DFT results

alpha-Li3N
functional: optB86b-vdW
lattice parameter a: 3.625 Å
c lattice constant: 3.862 Å
experiment: a = 3.652, c = 3.87 Å (hexagonal alpha-Li3N, X-ray diffraction)